MEAM (force field) predicts that the (0001) surface of PtCu3 (space group P63/mmc) (4.2 Å film) has an E_surf of 1.37 J/m2.
optPBE-vdW gives the Sn_Si defect in LaPdSi (space group P6_3/mmc, hexagonal) (substitution level 1/8) a substitution energy of 0.26 eV.
DFT (r2SCAN) gives HfNiGe2 (space group P2_1/m, monoclinic) a theoretical band-gap energy of 0.00 eV.
DFT-LDA gives As substituting for N (site 2 of 3) in In2Ga3N5 (space group I-4m2) (1 in 25) (remark: doubtful: it includes the strain energy of another functional's geometry) a substitution energy of 2.67 eV.
DFT (r2SCAN) gives V5MnRu4 (space group P4/mmm) a volume of 13.0 A^3/atom.
hybrid DFT (HSE06) gives KNaLi4Ag2I8 (space group Cm, monoclinic) a theoretical band-gap energy of 3.99 eV.
DFT (r2SCAN) gives TiCu3Ag5 (space group Imm2, orthorhombic) a volume of 15.4 A^3/atom.
hybrid DFT (HSE06) predicts that the Fe_Mo defect in wolframite-type nickel molybdate (substitution level 1/4) (remark: not the ground state) has a theoretical width of the largest electronic gap close to EF of 0.353 eV, a theoretical gap between the highest occupied and lowest unoccupied levels of 0.283 eV, a total spin magnetic moment of the cell of 10 Bohr magnetons and a maximum local spin moment of 3.089 Bohr magnetons. Measurements on undoped NiMoO4 (P2/c) find a band gap of 1.7 eV (polycrystal, 295 K, optical reflectance edge).
DFT (r2SCAN) gives the (11-20) surface plane of CuZnAs (space group P6_3mc, hexagonal) (4.1 Å thick layer) a theoretical band-gap energy of 0.24 eV.
r²SCAN+D3(BJ) predicts that the Cl_I defect (next to 3 Mg) in Mg2VI6 (space group P-1, triclinic) (substitution level 1/24) has a total spin magnetic moment of the cell of 12 Bohr magnetons and a maximum local spin moment of 2.789 Bohr magnetons.
DFT (PBEsol) predicts that the Mg_Si defect in L21 MnCo2Si (substitution level 1/8) has a N(E) within ~0.4 eV of EF of 0.401 states/eV per atom, a total spin magnetic moment of the cell of 38 Bohr magnetons and a maximum local spin moment of 2.907 Bohr magnetons.
r²SCAN+SOC predicts that Pt4AuSn (space group P2_1/m, monoclinic) has a N(E) within ~0.4 eV of EF of 0.508 states/eV per atom.
HISS predicts that the (10-10) surface plane of Co2Ag (space group P-3m1, trigonal) (4.5 Å thick layer) has a theoretical band-gap energy of 0.00 eV.
r²SCAN0 gives Be3ZnS2Se2 (space group Cmm2, orthorhombic) a theoretical width of the largest electronic gap close to EF of 4.325 eV and a theoretical gap between the highest occupied and lowest unoccupied levels of 4.325 eV.
DFT-LDA predicts that PtV2S6 (space group C2/m, monoclinic) (remark: doubtful: it includes the strain energy of another functional's geometry) has an E_form of -0.84 eV/atom.
vdW-DF-cx gives the (110) surface plane of PdCu2Al (space group F-43m, cubic) (6.3 Å thick layer) (remark: doubtful: it includes the strain energy of another functional's geometry) an E_surf of 1.91 J/m2.
DFT (r2SCAN) gives the (001) surface plane of gallium vanadate (GaVO4) (space group C2/m, monoclinic) (12.4 Å thick layer) an ionization potential (IP) of 7.24 eV.
hybrid DFT (HSE06) predicts that TiMoPd (space group P4/nmm, tetragonal) has a N(E) within ~0.4 eV of EF of 0.498 states/eV per atom.
DFT (r2SCAN) predicts that Ag6SbAsO8 (space group P23, cubic) (remark: doubtful: the cell and its end members may not have kept one structure) has an Ag3AsO4–Ag3SbO4 mixing energy (P-43n endmembers as reference) of 4.524 meV per atom.
DFT (PBEsol) predicts that the (110) surface plane of CaZn (space group Pm-3m, cubic) (5.1 Å thick layer) has a N(E) within ~0.2 eV of EF of 0.747 states/eV per atom.
r²SCAN+D4 gives the (100) surface of AlAsO4 (space group P21) (13.3 Å film) (remark: doubtful: a missing or small moment may come from starting with too little spin, or none) a theoretical band-gap energy of 0.00 eV.
DFT (PBEsol) gives the (100) surface plane of V2Mo5 (space group C2/m, monoclinic) (9.6 Å thick layer) an E_surf of 3.53 J/m2.
M08-SO predicts that Hg substituting for Cd (site 6 of 7) in Cd7S2Te5 (space group R3m) (1 in 21) has a theoretical width of the largest electronic gap close to EF of 2.418 eV and a theoretical gap between the highest occupied and lowest unoccupied levels of 2.418 eV.
DFT (r2SCAN) gives NbMnPd2 (space group P4/mmm, tetragonal) a N(E) within ~0.4 eV of EF of 0.460 states/eV per atom, a spin polarization near EF of -79.29 % and a maximum local spin moment of 3.513 Bohr magnetons.
DFT (r2SCAN) predicts that Ti4C3O (space group R-3m, rhombohedral) has a length of lattice vector a of 3.067 Å and a c-axis length of 29.92 Å.
r²SCAN+D3(BJ) gives the V_Sn^{0} defect (4-fold site) in Nb4Pt5Sn5 (space group I-4, tetragonal) (28-atom simulation cell, with respect to the elemental phases) (remark: doubtful: it includes the strain energy of another functional's geometry) an energy of formation of 4.97 eV.
DFT-LDA predicts that the (11-20) surface of Nb3V4Sn2 (space group P-3m1) (9.0 Å film) has a vacuum work function of 4.20 eV.
SevenNet-0 (machine-learned potential) predicts that the v_Nb^{0} defect in Nb2VW (space group P4/mmm, tetragonal) (32-atom simulation cell, with respect to the elemental phases) (remark: not the ground state) has an energy of formation of 3.25 eV.
DFT (PBEsol) gives Li2ScInTe4 (space group Fdd2) an arithmetic mean of the Voigt and Reuss shear moduli of 20.16 GPa, a polycrystalline Young's modulus (Hill) of 52.46 GPa, a maximum zone-centre vibrational frequency of the computational cell of 292.4 1/cm, a LiScTe2–LiInTe2 mixing energy (Pnnm endmembers as reference) of 12.28 meV per atom, a Poisson's ratio (Voigt–Reuss–Hill average) of 0.301 and a polycrystalline longitudinal elastic wave velocity vl of 3.572 km/s.
DFT (PBEsol) gives the Ca_Sr defect in Sr2PtNSb (space group P4/mmm, tetragonal) (substitution level 1/12) a substitution energy of 0.11 eV.
v2-sregTM predicts that the As_S defect (site 3 of 7) in TaMo3S7Se (space group P3m1, trigonal) (substitution level 1/28) has a N(E) within ~0.4 eV of EF of 0.193 states/eV per atom.
SG4 predicts that the (001) surface plane of Pd8Zn2As (space group Immm, orthorhombic) (19.7 Å thick layer) (remark: doubtful: it includes the strain energy of another functional's geometry) has an E_surf of 1.57 J/m2.